First-principles data

TiTa2MoCo8 [P3m1, no. 156]
functional: DFT-PBEsol
calculated band gap Eg: 0.00 eV

ordered Ga0.75Al0.25As0.75Sb0.25 [Cm, no. 8], +1.6% uniaxial strain along [001]
functional: GFN1-xTB (tight binding)
average volume per atom: 24.7 Å³/atom

Pb2CdS2Se [P3m1]
functional: PET-OMat-S (machine-learned potential)
E_form: -0.53 eV per atom

B2AsSb [P3m1, no. 156], -2.4% biaxial strain in the (0001) plane, other dimensions held
functional: DFT-PBE
strain energy Es: 19.25 meV per atom
average of the two in-plane principal stresses (tension taken as positive): -8.181 GPa

Fe2CoNi [Pmmm]
functional: DFT (LDA)
net spin moment: 1.61 μB per atom

hexagonal boron nitride, +3% uniaxial strain along [11-20], other dimensions held
functional: rev-vdW-DF2
remark: without LO-TO splitting
highest optical phonon frequency at Γ: 1287 cm-1
experiment: unstrained BN (hexagonal, AA' stacking, P63/mmc): highest zone-centre phonon 1367 cm⁻¹ (infrared spectroscopy)

Li5AgCl6 [P-3m1, no. 164]
functional: DFT-r2SCAN
me*: 0.81 m_0

PbSe [F-43m]
functional: DFT-r2SCAN
remark: doubtful: it includes the strain energy of another functional's geometry
relative energy (rocksalt phase = 0): 246.0 meV per atom

ordered In0.75Ga0.25Te [I422, no. 97], +1% biaxial strain in the (001) plane
functional: DFT (LDA)
strain energy Es: 0.954 meV per atom
average of the two in-plane principal stresses (tension taken as positive): 0.548 GPa

HfTa2MoC4 [R3m, no. 160], +3% uniaxial strain along [1-100]
functional: DFT-r2SCAN
density of states within about 0.2 eV of the Fermi energy: 0.325 states/eV per atom
strain energy Es: 14.78 meV per atom
uniaxial tensile stress (negative in compression): 13.96 GPa

HoCo6Ga6 [Immm, no. 71]
functional: DFT-PBE
average volume per atom: 13.7 Å³/atom

HfTi7Si8 [Pm], -0.8% uniaxial strain along [100]
functional: DFT-r2SCAN
length of lattice vector a: 4.987 angstrom
b: 3.652 angstrom
unit-cell edge length c: 13.15 angstrom
density ρ: 5.118 g/cm^3
⟨dNN⟩: 2.482 angstrom
minimum distance from Si to its nearest neighbors: 2.385 angstrom

BaSr2Sn3O9 [P4/mmm], +0.8% biaxial strain in the (001) plane
functional: DFT-PBEsol
strain perpendicular to the (001) plane: -0.430 %

In6Te2Se3S [Cm]
functional: PBE+D3(BJ)
calculated direct gap Eg,dir: 0.300 eV

ordered Sr0.5Ba0.5HfO3 [Cmmm, no. 65], on the lattice of SrBaTi2O6
functional: DFT-PBE
⟨dNN⟩: 2.155 angstrom
average of the 6 shortest interatomic distances from the Hf site: 2.001 angstrom

ordered Hf0.5Ti0.5V2H4 [I-4, no. 82], at 16 GPa
functional: DFT-r2SCAN
average volume per atom: 7.2 Å³/atom

C40 vanadium disilicide, -4.5% biaxial strain in the (10-10) plane
functional: DFT-PBE
density of states within about 0.2 eV of the Fermi energy: 0.508 states/eV per atom
strain energy Es: 81.73 meV per atom
average of the two in-plane principal stresses (tension taken as positive): -24.55 GPa

ZrSiC2 [P3m1, no. 156], +1.6% biaxial strain in the (0001) plane
functional: DFT-r2SCAN
lowest optical phonon frequency at Γ (imaginary shown as negative): 16.92 cm-1
mean high-frequency relative permittivity: 12.43
zero-frequency electronic refractive index (directional average): 3.525

Na2BaMgPNO8 [P3], +2.4% uniaxial strain along [11-20]
functional: rev-vdW-DF2
me*: 0.57 m_0

Cu10Hg2Sb4S13 [I-42m, no. 121], +2% biaxial strain in the (001) plane
functional: DFT-PBEsol
length of lattice vector a: 10.49 angstrom
unit-cell edge length c: 10.39 angstrom
density ρ: 5.637 g/cm^3
⟨dNN⟩: 2.311 angstrom
minimum distance from Cu to its nearest neighbors: 2.244 angstrom
d_max from Cu to its first coordination shell: 2.302 angstrom

rock-salt zirconium mononitride
functional: DFT-PBEsol
Poisson's ratio νH in the Hill approximation: 0.250
longitudinal acoustic velocity (polycrystalline average): 8.104 km s⁻¹
shear sound speed (polycrystalline): 4.679 km s⁻¹
elastic Debye temperature θD: 679.1 K
experiment: Poisson's ratio 0.25, Debye temperature 515 K (B1, calorimetric, computed per mole of metal atoms, not per mole of all atoms, low-temperature specific heat)

ordered Ta0.25Nb0.75N [R-3m, no. 166], at 5 GPa
functional: DFT-PBEsol
density of states within about 0.2 eV of the Fermi energy: 0.433 states/eV per atom

LaIn3 [Pm-3m]
functional: r2SCAN+D3(BJ)
remark: doubtful: the k-mesh, or the interpolation on it, may be too coarse
density of states within about 0.2 eV of the Fermi energy: 0.497 states/eV per atom
Fermi-surface average of vF: 6.255 10⁵ m/s

PtAg3 [Pm-3m, no. 221]
functional: CHGNet 0.3.0 (machine-learned potential)
remark: without LO-TO splitting
highest optical phonon frequency at Γ: 161 cm-1